ZnPt4Co (space group P4/mmm) by hybrid DFT (HSE06) -> density of states within about 0.2 eV of the Fermi level 0.318 states/eV per atom, spin polarisation near the Fermi level -6.54 %, largest spin moment on one atom 2.362 μB
C14H12N2O4 (space group P-1) by PET-OMAD-S+D3(BJ) (machine-learned potential) -> volume 9 Å³ per atom [lab value: volume = 9.58 Å³/atom (150 K, diffraction)]
GaCrB2O6 (space group R-3), spin-parallel state by PBEsol+SOC -> net magnetic moment 0.3 μB per atom
CdCaC2O6 (space group R-3) by hybrid DFT (HSE06) -> mean electron effective mass 0.83 electron masses
C6H7FO3 (space group P1) by rVV10 -> computed smallest direct gap 4.798 eV
Al2Ir2FeMnTi2 (space group P-4m2) by r²SCAN+rVV10 -> net magnetic moment 0.5 μB per atom
ordered In0.625Ga0.375Se0.875S0.125 (space group P3m1), 1.5 GPa by r²SCAN+D3(BJ) -> computed smallest direct gap 0.898 eV
WAgLiO4 (space group I-4) by RPA@r²SCAN (remark: doubtful: it includes the strain energy of another functional's geometry) -> formation energy -1.8 eV per atom